Simulation summary

Formula & Symmetry & System & Functional & Remark & Result & experiment \\
\hline
CIn2S & R3m, rhombohedral & (11-20) facet, 5.8 Å film & DFT (r2SCAN) & - & specific surface energy 0.96 J m⁻² & - \\
NbPSe & C2/m, monoclinic & - & DFT (PBEsol) & - & a-axis length 5.906 Å; lattice constant b 12.39 Å; unit-cell edge length c 3.429 Å; mass density 6.593 g/cm3; mean nearest-neighbour (NN) spacing 2.509 Å; average distance from Se to its 4 nearest neighbors 2.707 Å & - \\
S4SnV & C2/m, monoclinic & ultrathin sheet, 2 layers & rVV10 & - & density of states N(E) averaged over approximately E_F ± 0.2 eV 0.382 states/eV per atom; spin polarization ratio near the Fermi energy 68.75 %; maximum atom-resolved spin moment 0.686 Bohr magnetons & - \\
4H-SiC & P63mc & (10-10) surface, 8.0 Å film, hydrogen-capped & PBE0@PBE & - & theoretical lowest direct band-gap energy E_dir 4.430 eV & bulk SiC (3C, F-43m): smallest direct gap 6.0 eV (298 K) \\
As4GeMg2Si & I-4, tetragonal & - & DFT (PBEsol) & - & E_form -0.26 eV/atom & - \\
Mg2PdZn & Fm-3m, cubic & (110) facet, 11.4 Å film & DFT (PBE) & - & specific surface energy 0.89 J m⁻² & - \\
Co & Fd-3m, cubic & - & DFT (PBE) & - & theoretical electronic band gap 0.00 eV & Co (P63/mmc): band gap 0 eV (a metal, no gap) \\
GeSnI4 & - & sheet & DFT-LDA & - & theoretical max. energy gap near E_F 1.762 eV; theoretical E_gap (HOMO-LUMO) 1.762 eV & - \\
CdCl2-type Cl2Co & - & ultrathin sheet, 3 layers & r²SCAN+rVV10 & - & cleaving energy 0.23 J m⁻² & - \\
LaPt5 & P6/mmm, hexagonal & - & DFT (PBE) & - & a-axis length 5.447 Å; unit-cell edge length c 4.435 Å & a = 5.386, c = 4.378 Å (Cu5Ca type) \\
GeO8Si2Sn & Imm2, orthorhombic & - & SevenNet-l3i5 (machine-learned potential) & - & E_form -2.01 eV/atom & - \\
BiGeSbTe4 & Cm, monoclinic & ultrathin sheet, 1 layer & DFT (r2SCAN) & doubtful & E_vac − E_VBM 5.34 eV & - \\
BiSbSe2Te & C2/m & sheet, 2 layers & PBEsol+D3 & - & orientationally averaged effective hole mass (harmonic average) 0.289 mₑ & - \\
HfSSe & P2/m, monoclinic & under -3% of biaxial strain in the (100) plane ({0001} on the underlying hexagonal axes) & PBE+D3(BJ) & - & a-axis length 6.019 Å; lattice constant b 3.548 Å; unit-cell edge length c 6.130 Å & - \\
Ge2N4Si & P2_1/m, monoclinic & - & DFT (PBEsol) & - & a-axis length 7.879 Å; lattice constant b 3.022 Å; unit-cell edge length c 7.911 Å; mass density 4.650 g/cm3; mean nearest-neighbour (NN) spacing 1.777 Å; angle β between the conventional lattice vectors a and c 119.6 ° & - \\
Au3CuSn4 & C2/m, monoclinic & (100) facet, 16.1 Å film & DFT (PBEsol) & - & mean nearest-neighbour (NN) spacing 2.672 Å; slab thickness d between the centres of the outermost atoms 15.70 Å; minimum distance between any two atoms 2.542 Å & - \\
delta-MoN & P6_3mc, hexagonal & - & DFT-LDA & - & density of states N(E) averaged over approximately E_F ± 0.4 eV 0.409 states/eV per atom & - \\
2H-I2Pb & P-3m1, trigonal & ultrathin sheet, 1 layer & PBE+D3(BJ) & - & E_vac − E_VBM 6.32 eV & - \\
I6Rb2Sn & Fm-3m, cubic & - & BLYP & - & cell volume per atom 52.3 Å3/atom & volume 43.36 Å³/atom (diffraction) \\
fcc Ti & - & - & DFT (PBEsol) & - & a-axis length 4.057 Å & Ti (fcc, Fm-3m): a = 4.02 Å (film, nanostructure, nanocrystalline, initial growth stage, ion-beam sputtered) \\
KRbPd3Te4 & Fdd2 & - & MACE-MPA-0 (machine-learned potential) & - & maximum zone-centre phonon frequency ω_max of the modelled cell 184.7 cm-1; ΔE_mix vs. Fddd Rb2Pd3Te4 and Fddd K2Pd3Te4 1.190 meV atom⁻¹ & - \\
AlGa2Li3O6 & C2/m, monoclinic & (100) facet, 8.4 Å film & DFT (PBEsol) & - & mean nearest-neighbour (NN) spacing 1.854 Å; slab thickness d between the centres of the outermost atoms 7.109 Å; minimum distance between any two atoms 1.760 Å & - \\
NbW & Cmme, orthorhombic & (010) facet, 6.9 Å film & DFT (PBE) & - & mean nearest-neighbour (NN) spacing 2.755 Å; slab thickness d between the centres of the outermost atoms 4.617 Å; minimum distance between any two atoms 2.707 Å & - \\
GeO4Si & Cmmm, orthorhombic & (010) facet, 15.3 Å film & PBEsol+D3(BJ) & - & CBM depth below vacuum 5.48 eV & - \\
As2Be2Ca & P-3m1, trigonal & - & GLLB-SC & - & theoretical lowest direct band-gap energy E_dir 2.376 eV & - \\
GeSn & Cm, monoclinic & antimony incorporated on the germanium sublattice (site 1 of 5), 1 in 15 & DFT (r2SCAN) & doubtful: it includes the strain energy of another functional's geometry & energy of substitution 0.23 eV & - \\
Al4Co2NiPt & Amm2, orthorhombic & - & vdW-DF-C09 & doubtful: it relaxed to a cell whose proportions differ from the given one's by over 8% & density of states N(E) averaged over approximately E_F ± 0.4 eV 0.553 states/eV per atom; spin polarization ratio near the Fermi energy 0.35 %; maximum atom-resolved spin moment 0.139 Bohr magnetons & - \\
FPPb2 & R-3m, rhombohedral & - & PET-MAD-S 1.6 (machine-learned potential) & - & Hill shear modulus 19.49 GPa; VRH Young's modulus 51.56 GPa; elastic stiffness coefficient c11 93.00 GPa; elastic stiffness coefficient c12 41.04 GPa; elastic stiffness coefficient c13 38.04 GPa; elastic stiffness coefficient c33 47.11 GPa & - \\
MoNW & P2/m, monoclinic & (110) facet, 4.9 Å film & DFT (PBE) & - & mean nearest-neighbour (NN) spacing 2.003 Å; slab thickness d between the centres of the outermost atoms 3.690 Å; minimum distance between any two atoms 1.971 Å & - \\
MoNbSe8W2 & P-6m2, hexagonal & neutral selenium-on-tungsten antisite defect, 36-atom cell & optB88-vdW & - & density of states N(E) averaged over approximately E_F ± 0.4 eV 0.313 states/eV per atom & - \\
RuO2 & P42/mnm & (001) surface, 7.7 Å film & WC & - & E_vac − E_F 4.33 eV & RuO2 (P42/mnm): work function 4.9 eV \\
Al4Co3Rh & Im-3m, cubic & indium incorporated on the aluminum sublattice, 1 in 16 & DFT (PBEsol) & doubtful & density of states N(E) averaged over approximately E_F ± 0.4 eV 0.452 states/eV per atom & - \\